Q: What does HISS give for substitutional Si on the Li site in trigonal lithium metaniobate (Si doping level: 12.5%)?
A: The computed largest Eg near the Fermi energy is 3.436 eV, the computed E_gap (HOMO-LUMO) is 1.965 eV, the net magnetic moment of the simulation cell (spin only) is 3 Bohr magnetons and the maximum spin magnetic moment on a single atom is 0.495 Bohr magnetons.
In the lab, undoped LiNbO3 (R3c) shows a band gap of 4.0 eV (approximate value).

Q: What does r2SCAN give for RbK₂Bi (space group Fm3̄m, #225)?
A: The computed largest Eg near the Fermi energy is 0.758 eV and the computed E_gap (HOMO-LUMO) is 0.758 eV.

Task: estimate the TASK result for AgCrP₂S₆ (silver chromium thiophosphate) (space group P2/c, #13) (remark: not the ground state).
Answer: computed largest Eg near the Fermi energy 1.169 eV and computed E_gap (HOMO-LUMO) 1.169 eV
Experiment gives it an optical gap of 1.32 eV (300 K, absorption onset from transmission and reflection).

Q: What does HSE06 give for a neutral As vacancy in K₂Sc₂As₂O (space group I4/mmm, #139) (35-atom host supercell)?
A: The computed largest Eg near the Fermi energy is 0.833 eV and the computed E_gap (HOMO-LUMO) is 0.000 eV.

Task: estimate the HSE06 result for a neutral Na vacancy in Na₃Ba₃PBi₂ (space group P31m, #157) (27-atom host supercell).
Answer: computed largest Eg near the Fermi energy 1.090 eV and computed E_gap (HOMO-LUMO) 0.000 eV

Task: estimate the LDA result for a neutral W-on-Se antisite (site 1 of 4) in NbW₂ReSe₈ (space group Imm2, #44) (24-atom host supercell).
Answer: computed largest Eg near the Fermi energy 0.445 eV and computed E_gap (HOMO-LUMO) 0.000 eV

Q: What does r2SCAN+rVV10 give for a neutral O vacancy (4-fold site) in Sr₂ScSbO₆ (space group C2/m, #12) (30-atom host supercell)?
A: The computed largest Eg near the Fermi energy is 3.044 eV and the computed E_gap (HOMO-LUMO) is 3.044 eV.

Task: estimate the HSE06 result for Ga₃Al₃P₄As₂ (space group Cm, #8).
Answer: computed largest Eg near the Fermi energy 2.118 eV and computed E_gap (HOMO-LUMO) 2.118 eV

Task: estimate the DD-r2SCANH result for Cd substituting for In (site 1 of 2) in InGaN2 (space group Cc) (1 in 12).
Answer: computed largest Eg near the Fermi energy 1.076 eV and maximum spin magnetic moment on a single atom 0.175 Bohr magnetons
Experiment gives In0.5Ga0.5N (alloy, wurtzite, P63mc) a band gap of 1.75 eV (film, 295 K, optical absorption).

Task: estimate the PBEsol result for a neutral S-on-Se antisite (next to 3 Cd and 1 Zn) in Cd₃Zn₅S₅Se₃ (space group P1, #1) (32-atom host supercell).
Answer: computed largest Eg near the Fermi energy 1.185 eV and computed E_gap (HOMO-LUMO) 1.185 eV

Task: estimate the r2SCAN+rVV10 result for SrO2 (space group Cmcm).
Answer: computed largest Eg near the Fermi energy 2.945 eV and computed E_gap (HOMO-LUMO) 2.945 eV

Task: estimate the HSE06 result for substitutional Mg on the Li site in LiSr₃TaO₆ (space group R3̄c, #167) (1 of 4 replaced).
Answer: computed largest Eg near the Fermi energy 5.282 eV and computed E_gap (HOMO-LUMO) 0.000 eV

Q: What does HSE06 give for Ge substituting for As in K3Ag3As2 (space group R-3m) (1 in 8) (remark: doubtful)?
A: The computed largest Eg near the Fermi energy is 0.501 eV and the computed E_gap (HOMO-LUMO) is 0.501 eV.

Task: estimate the HSE06 result for CsPO₃ (caesium metaphosphate) (space group Pnma, #62).
Answer: computed largest Eg near the Fermi energy 6.637 eV and computed E_gap (HOMO-LUMO) 6.637 eV

Q: What does evGW@r2SCAN give for Nb2AsP (space group C2) (remark: doubtful: the k-points may have missed a band edge, or a crossing of bands)?
A: The computed largest Eg near the Fermi energy is 0.212 eV and the computed E_gap (HOMO-LUMO) is 0.212 eV.

Q: What does r2SCAN give for substitutional Hf on the Nb site in La₃NbO₇ (space group C222₁, #20) (1 of 4 replaced)?
A: The computed largest Eg near the Fermi energy is 3.759 eV and the computed E_gap (HOMO-LUMO) is 0.000 eV.
Experimentally, undoped La3NbO7 (phase not stated) has a band gap of 3.9 eV (powder).

Q: What does HSE06 give for substitutional S on the O site in RaB₂SnO₆ (space group R3̄, #148) (1 of 18 replaced)?
A: The computed largest Eg near the Fermi energy is 4.569 eV and the computed E_gap (HOMO-LUMO) is 4.569 eV.

Q: What does r2SCAN+SOC give for substitutional Pt on the W site in BaWO₄ (barium tungsten oxide) (space group C2/c, #15) (1 of 4 replaced) (remark: doubtful)?
A: The computed largest Eg near the Fermi energy is 2.000 eV.

Task: estimate the HSE06 result for SrCaPI (space group R3m, #160).
Answer: computed largest Eg near the Fermi energy 2.378 eV and computed E_gap (HOMO-LUMO) 2.378 eV

Task: estimate the HSE06 result for substitutional Cl on the S site (site 4 of 4) in Cd₅ZnS₆ (space group R3, #146) (1 of 12 replaced).
Answer: computed largest Eg near the Fermi energy 1.951 eV and computed E_gap (HOMO-LUMO) 0.000 eV

Task: estimate the r2SCAN result for a neutral Sr vacancy in SrMg₂H₆ (space group P4/mmm, #123) (72-atom host supercell).
Answer: computed largest Eg near the Fermi energy 3.482 eV and computed E_gap (HOMO-LUMO) 0.000 eV

Q: What does LC-ωPBE+SOC give for substitutional Al on the In site (site 1 of 2) in Cu₂HgIn₂S₅ (space group P1, #1) (1 of 8 replaced)?
A: The computed largest Eg near the Fermi energy is 5.709 eV and the computed E_gap (HOMO-LUMO) is 5.709 eV.

Task: estimate the evGW@r2SCAN result for a neutral Li vacancy in ordered Rb₀.₅Li₀.₅Cl (space group Cmcm, #63) (48-atom host supercell) (remark: doubtful).
Answer: computed largest Eg near the Fermi energy 4.594 eV

Q: What does HSEsol give for Ti substituting for Sr in tetragonal SrHfO3 (space group I4/mcm) (1 in 8)?
A: The computed largest Eg near the Fermi energy is 2.740 eV, the computed E_gap (HOMO-LUMO) is 2.413 eV, the net magnetic moment of the simulation cell (spin only) is 2 Bohr magnetons and the maximum spin magnetic moment on a single atom is 1.660 Bohr magnetons.
Experiment gives undoped SrHfO3 (cubic perovskite, Pm-3m) a band gap of 6.1 eV.